First-principles data

As measured, BaHgSnS4 (Ama2) has a band gap of 2.77 eV (powder). As measured, BaHgSnS4 (phase not stated) has a density of 4.96 g/cm³ (orthorhombic, experimental density).
Q: What does HSE06 give for orthorhombic BaHgSnS4 (barium mercury tin sulfide) (#40)?
A: The calculated direct band gap is 2.93 eV, the calculated band gap with SOC is 2.92 eV, the crystal density is 4.83 g/cm^3 and the energy relative to competing phases is -29 meV per atom.

Task: estimate the HSE06 result for Rb2WO4 (C2/m).
Answer: calculated direct band gap 6.31 eV and calculated band gap with SOC 6.17 eV

Task: estimate the r2SCAN+rVV10 result for monoclinic Nb2O2(Se2O5)(SeO3)2 (#7).
Answer: calculated direct band gap 2.82 eV

Task: estimate the HSE06 result for tetragonal CuCd2AlTe4 (copper cadmium aluminum telluride) (#82).
Answer: calculated direct band gap 1.79 eV